Computed values

Within PBEsol, a Pb_In center in CuPt-type In₀.₅Ga₀.₅P (1 out of 7) is found to have an a of 4.012 angstrom, a unit-cell parameter c of 19.87 angstrom, a doped-site bond distance d_avg, averaged over the 4 nearest neighbours of 2.642 angstrom and a change in cell volume per atom of 1.670 %. The (110) surface of NaAuPb [Fmmm] (9.8 Å film) was studied in PBEsol, where its mean distance to the closest neighbouring atom equals 2.884 angstrom, its distance between the top and bottom atomic planes of the slab equals 9.723 angstrom and its smallest interatomic separation equals 2.794 angstrom. Within MACE-MPA-0 (machine-learned potential), rutile VO2 [P42/mnm] is found to have a V/N of 10.3 Å3/atom. Experimentally, it has a volume of 9.77 Å³/atom (diffraction). The (010) surface of ordered Hf₀.₅Ti₀.₅O₂ [P2₁/m] (7.7 Å thick film) was studied in PBEsol, where its mean distance to the closest neighbouring atom equals 1.852 angstrom, its distance between the top and bottom atomic planes of the slab equals 6.204 angstrom and its smallest interatomic separation equals 1.796 angstrom. Within r2SCAN, a V_Ag⁰ center in AgHf₂Sb₃ [P4̄m2] (simulation box of 24 atoms) (remark: doubtful: the average over energy may be far from the value at the Fermi level itself, and can even change the other way) is found to have a density of electronic states g(E) within roughly 0.4 eV on either side of the Fermi level of 0.441 states/eV per atom. Within AM05, the (112̄0) surface of InAl₂N₂P [P3m1] (3.5 Å thick film) is found to have an electron affinity χ of 3.48 eV. Sn3Ge5 [R3] was studied in r2SCAN, where its E_f equals 0.21 eV/atom. Within GFN1-xTB (tight binding), Ru3IrO8 [P2/m] is found to have a K0 of 171 GPa. The (010) surface of Ga₃PAs₂ [Imm2] (17.8 Å thick film) was studied in HSE06@PBE, where its electron affinity χ equals 3.81 eV. A V_Ge⁰ center in ordered Ni₃Ge₀.₅Si₀.₅ [P4/mmm] (32-atom supercell, referenced to the pure elements) was studied in PBE, where its energy of formation equals 3.00 eV. Within SevenNet-l3i5 (machine-learned potential), Cd₃Te₂Se [Cm] is found to have a V/N of 34.3 Å3/atom. A Cu_Li center in NaLiHg [P6̄m2] (1 out of 12) was studied in PBEsol, where its density of electronic states g(E) within roughly 0.4 eV on either side of the Fermi level equals 0.464 states/eV per atom. A V_N⁰ center (site 3 of 3) in ordered Sc₀.₇₅Al₀.₂₅N [Pmmm] (+0.75% biaxial strain in the (100) plane (cubic {110}), 32-atom supercell, referenced to the pure elements) was studied in PBEsol, where its energy of formation equals 3.99 eV. Within PBEsol, a Sn_Al center in ZnAl₂O₄ spinel [Fd3̄m] (1 out of 8) is found to have a computed largest gap near EF of 2.803 eV and a computed E_gap (HOMO-LUMO) of 0.000 eV. Within PBE, a Ge_As center in Ag₃AsS₄ [P4̄3m] (1 out of 4) is found to have a ΔE_sub of -0.93 eV. The (112̄0) surface of HgMgSeTe [R3m] (13.5 Å thick film) was studied in PBE0@PBE, where its computed E_gap equals 2.26 eV. Sn substituting for Al (next to 6 Al and 6 Nb) in TiNbAlC [P-6m2] (1 in 8) was studied in PBEsol, where its density of electronic states g(E) within roughly 0.4 eV on either side of the Fermi level equals 0.378 states/eV per atom. Within r2SCAN, La₃ScGa₂Te₉ [P31m] (remark: doubtful: it includes the strain energy of another functional's geometry) is found to have an E_f of -1.14 eV/atom. The (100) surface of Ti₂Ni₂GeSi [Pmn2₁] (7.3 Å thick film) was studied in PBEsol, where its density of electronic states g(E) within roughly 0.2 eV on either side of the Fermi level equals 0.986 states/eV per atom. Within PET-OMat-S (machine-learned potential), NiRu₃Si₈ [Pm3̄m] is found to have a G_Hill of 50.69 GPa, an E_Hill of 137.6 GPa, a highest zone-center phonon frequency of the computed cell of 364.1 cm^-1 and a ΔE_mix vs. Fm3̄m NiSi₂ and Fm3̄m RuSi₂ of -19.09 meV per atom. The (001) surface of Ti₃CN₂ [I4/mmm] (6.4 Å thick film) was studied in PBEsol, where its mean distance to the closest neighbouring atom equals 2.067 angstrom, its distance between the top and bottom atomic planes of the slab equals 4.341 angstrom and its smallest interatomic separation equals 2.016 angstrom. N substituting for O (site 6 of 8) in W2TiMoO8 [Cm] (6.25% N) was studied in r²SCAN+rVV10, where its density of electronic states g(E) within roughly 0.4 eV on either side of the Fermi level equals 0.201 states/eV per atom. Within PBE, SnSe₂ [Fd3̄m] is found to have a V/N of 28.0 Å3/atom. Measurements on SnSe2 (P-3m1) find a volume of 25.73 Å³/atom (diffraction). Within PBEsol, a neutral Li vacancy (site 2 of 2) in 9R Li [R-3m] (48-atom cell, from the pure elements) is found to have an energy of formation of 0.64 eV.